DFT results

Compound  Symmetry  System  Functional  Remark  Result  observed
Y₂RuNi  P4/mmm, no. 123  Hf_Y center, 1 of 16 replaced  HSE06  -  density of states within about 0.4 eV of the Fermi energy 0.362 states/eV per atom  -
ordered Cd₀.₇₅Hg₀.₂₅O  Pmn2₁, no. 31  (010) surface, 12.7 Å thick  HSE06  -  theoretical Eg^dir 1.038 eV  -
Cd5SeTe4  I-4m2  neutral Cd interstitial, 30-atom cell  HSE06  doubtful  theoretical largest energy gap near the Fermi level 0.352 eV  undoped Cd5SeTe4 (alloy, F-43m): band gap = 1.43 eV (photoluminescence)
Ba2Sn3S8  C2/m  As substituting for S (site 2 of 3), 1 in 16  GAM  -  theoretical largest energy gap near the Fermi level 0.606 eV; theoretical HOMO-LUMO gap 0.606 eV  -
pašavaite (Pd₃Pb₂Te₂)  -  V_Pd⁰ center (10-fold site), 28-site supercell  HSEsol  -  density of states within about 0.4 eV of the Fermi energy 0.250 states/eV per atom  -
Co₉B₂Si₄  I-42m, no. 121  V_Co⁰ center (12-fold site), 30-site supercell  PBEsol  -  density of states within about 0.4 eV of the Fermi energy 0.829 states/eV per atom; spin polarization P close to the Fermi level -10.09 %; net spin magnetic moment per cell 4.126 μ_B; largest on-site spin moment 0.443 μ_B  -
AuAlS2  P2/c  -  r²SCAN+D4  -  V/N 18.6 Å³ per atom  -
orthorhombic Ga₂Se₃  Imm2, no. 44  -  r2SCAN  -  a-axis lattice constant 3.856 Å; unit-cell parameter b 11.65 Å; c-axis length 5.633 Å  -